DFT results

* Janus SnSSe (P3m1): GW (G₀W₀@PBE) computed bandgap energy 1.29 eV [experimental value: SnSSe (alloy, P-3m1): band gap = 1.59 eV (nanostructure, diffuse reflectance)]
* ordered MoSSe<sub>0.5</sub>Te<sub>0.5</sub> (P3m1): HSE06 computed bandgap energy 0.58 eV
* Pb1 Sn1 Te2 (Pmma): WC computed bandgap energy 0.00 eV
* ordered Mg<sub>0.5</sub>Zn<sub>0.5</sub>O (P3m1), P3m1 configuration, 17% heteroatomic pairs: PBEsol+D3(BJ) computed bandgap energy 1.31 eV [experimental value: Mg0.5Zn0.5O (alloy): band gap = 4.5 eV (film, metastable solid solution)]
* scheelite-type NaO<sub>4</sub>I, biaxially strained by +3% in the (001) plane, cell otherwise fixed: HSE06@PBE computed bandgap energy 3.97 eV
* Pt1 Se4 V1 (P2/m): PBE+D3(BJ) computed bandgap energy 0.00 eV
* ordered Hf<sub>0.25</sub>Ti<sub>0.75</sub>O<sub>2</sub> (C222), under biaxial strain of +4.5% in the (010) plane: GFN1-xTB (tight binding) computed bandgap energy 1.58 eV
* ZB gallium arsenide: PBE computed bandgap energy 0.15 eV [experimental value: band gap = 1.42 eV (298 K, direct)]
* α-tin monosulfide: r2SCAN+rVV10 computed bandgap energy 1.05 eV [experimental value: band gap = 1.05 eV (alpha-SnS, orthorhombic Pnma)]
* Mo3 Nb5 (R32): LDA computed bandgap energy 0.00 eV
* lithium aluminum disulfide (LiAlS2) (R3m, no. 160), on the lattice of LiAlSe2: r2SCANh computed bandgap energy 2.38 eV
* Ca1 Nb2 O6 Pb1 (Amm2): PBE computed bandgap energy 0.00 eV
* beta-silver telluride: HSEsol computed bandgap energy 0.00 eV [experimental value: band gap = 0.06 eV]
* Ga1 In1 N1 Sb1 (Cm): PBEsol computed bandgap energy 0.00 eV
* ordered Ge<sub>0.5</sub>Si<sub>0.5</sub>O<sub>2</sub> (R-3m): r2SCAN computed bandgap energy 4.38 eV
* cubic K2SnBr6 (Fm-3m): PBE computed bandgap energy 1.21 eV